{"compound": "tetragonal Zr₈Mn", "space_group": "I4/mmm", "method": "r²SCAN", "bulk resistivity times mean free path along the axis where the product is largest [×10⁻¹⁶ Ω m²]": 13.6, "spin polarization P of the electric current [%]": -41}
{"compound": "monoclinic KNaMnI₄", "space_group": "P2₁/m", "method": "r2SCAN+U+rVV10", "Weiss constant θ [K]": -5.4}
{"compound": "Zr4RuZn3", "space_group": "P4/mmm", "method": "r²SCAN", "remark": "metallic, and in good metals electrons carry most of the heat", "B/G": 2.34, "vl [km s⁻¹]": 5.18, "S-wave velocity VS [km s⁻¹]": 2.70, "average sound speed v_avg [km s⁻¹]": 3.03, "characteristic Debye temperature Θ [K]": 343, "minimum phonon thermal conductivity [W/m-K]": 0.86}
{"compound": "monoclinic thallium copper carbonate (Tl₂Cu(CO₃)₂)", "space_group": "P2₁/c", "method": "r2SCAN+U", "mean atomic volume [A^3/atom]": 14.4, "lab value": "volume = 14.33 Å³/atom (diffraction)"}
{"compound": "NbPdPt", "space_group": "Pmmm", "method": "r²SCAN", "reflectivity at 450 nm [%]": 54, "reflectivity at 550 nm [%]": 53, "reflectivity at 633 nm [%]": 55, "reflectivity at 650 nm [%]": 56}
{"compound": "tetragonal HgZnCl₂", "space_group": "I4/mcm", "method": "r2SCAN+rVV10 shifted to the HSE06 gap", "RI at 589 nm (polarization ⊥ c)": 1.89, "n (E ∥ c, λ = 589 nm)": 1.49}
{"compound": "monoclinic Sr₅Al₂Sn₇", "space_group": "C2/m", "method": "r²SCAN", "electronic density of states at the Fermi level N(EF) [per eV per atom]": 0.32}
{"compound": "rhombohedral LaAmO₄", "space_group": "R3̄m", "method": "HSE06", "calculated Eg (one spin channel) [eV]": 5.63}
{"compound": "Hg6TiP4Cl7", "space_group": "Pa-3", "method": "r²SCAN", "mean atomic volume [A^3/atom]": 23.2}
{"compound": "CaGaSiH", "space_group": "P3m1", "method": "HSE06", "calculated smallest direct gap [eV]": 1.83, "calculated band gap in the presence of spin-orbit coupling [eV]": 0.75}
{"compound": "Hf6C5O", "space_group": "C2/m", "method": "r²SCAN", "volume-normalized absorption cross section of a small nanosphere in water (400–700 nm) [μm²/μm³]": 16, "volume-normalized absorption cross section of a small nanosphere in water (700–1350 nm) [μm²/μm³]": 14}
{"compound": "monoclinic Rb₂KCoF₆", "space_group": "C2/m", "method": "r2SCAN+U", "K quadrupolar coupling magnitude [MHz]": 0.869, "position of the highest-frequency peak in the potassium NQR spectrum [MHz]": 0.469, "cobalt electric field gradient (Vzz) [×10²¹ V/m²]": 23.8, "EFG asymmetry parameter η at the Co site": 0.08, "Co quadrupolar coupling magnitude [MHz]": 242, "position of the highest-frequency peak in the cobalt NQR spectrum [MHz]": 51.8}
{"compound": "trigonal FeTiAsO₆", "space_group": "P3̄1c", "method": "r2SCAN+U", "avg. Bader vol. (Fe) [Å³]": 8.0, "avg. Bader vol. (Ti) [Å³]": 6.7, "avg. Bader vol. (As) [Å³]": 5.8, "avg. Bader vol. (O) [Å³]": 11.7}
{"compound": "monoclinic Ni₄Zn₅Ga", "space_group": "C2/m", "method": "r²SCAN", "mean atomic volume [A^3/atom]": 13.0}
{"compound": "orthorhombic Pt₃Cu₃In₂", "space_group": "Pmmm", "method": "r²SCAN", "avg. Bader vol. (Pt) [Å³]": 18.9, "avg. Bader vol. (Cu) [Å³]": 11.9, "avg. Bader vol. (In) [Å³]": 14.1}
{"compound": "orthorhombic TmNiSn", "space_group": "Pnma", "method": "r²SCAN", "formation energy from the elements [eV atom⁻¹]": -0.71}